Ca2TiVO6 (P4/mmm) / DFT (r2SCAN) / spin polarization near EF: 99.76 %
hexagonal Au5Eu (P6/mmm) / DFT-PBEsol / spin polarization near EF: 73.22 % / max. atomic spin moment ms: 6.556 μB; vs measured: ordered moment 7 μB (single crystal, for Eu, 2 K, saturation magnetisation)
tetragonal RuTiSr2O6 (I4/m), -3.6% biaxial strain in the (100) plane / DFT-PBE / spin polarization near EF: -58.17 % / max. atomic spin moment ms: 1.338 μB / mean in-plane stress (negative in compression): -13.16 GPa
tetragonal Co3TaTi2 (P4/mmm), on the lattice of Ti2TaRu3 / DFT (LDA) (remark: doubtful) / spin polarization near EF: -4.51 % / max. atomic spin moment ms: 0.107 μB
hexagonal SnAuCe (P63mc), +2% uniaxial strain along [0001] / DFT-PBEsol / spin polarization near EF: 93.47 % / max. atomic spin moment ms: 0.865 μB / E_strain: 1.843 meV atom⁻¹ / uniaxial stress σ (positive in tension): 1.092 GPa
CaRuO2Se (P4/mmm), on the lattice of CaRuO2S / DFT-PBE (remark: doubtful) / spin polarization near EF: 14.39 % / max. atomic spin moment ms: 0.303 μB
Co2Ni3Cu3 (P4mm), -1% biaxial strain in the (110) plane / DFT-PBEsol / spin polarization near EF: -64.89 % / mean in-plane stress (negative in compression): -2.251 GPa
MnTe (Fm-3m) / DFT-PBE (remark: not the ground state) / spin polarization near EF: -35.70 % / max. atomic spin moment ms: 3.797 μB; vs measured: MnTe (NiAs type, P63/mmc): ordered moment 5 μB (for Mn)
hexagonal ReMoTe4 (P-6m2), at 3 GPa / DFT-PBEsol / spin polarization near EF: 19.30 % / max. atomic spin moment ms: 0.390 μB
orthorhombic CoFe4 (Fmmm) / DFT-PBEsol / spin polarization near EF: 7.72 % / max. atomic spin moment ms: 2.385 μB
cubic Pd6FeMn (Fm-3m), +3% biaxial strain in the (001) plane, other dimensions held / DFT (r2SCAN) (remark: doubtful) / spin polarization near EF: -40.94 %
hexagonal Co6LiB4 (P-6m2) / WC / spin polarization near EF: -1.18 % / max. atomic spin moment ms: 0.285 μB
CoO2, sheet, +1.6% uniaxial strain in its plane, at right angles to a shortest lattice vector / DFT (LDA) (remark: doubtful: the smearing may have much effect on the result) / spin polarization near EF: -58.57 % / max. atomic spin moment ms: 0.689 μB
VSnS4, sheet, on the lattice of VSnSe4 / DFT-PBEsol (remark: doubtful) / spin polarization near EF: 63.00 % / max. atomic spin moment ms: 0.724 μB
FeAg (Cmmm) / DFT-PBEsol (remark: doubtful) / spin polarization near EF: -64.20 %
cubic NiCoRu2 (Fm-3m), at 6 GPa / DFT-PBEsol / spin polarization near EF: -44.04 % / max. atomic spin moment ms: 1.524 μB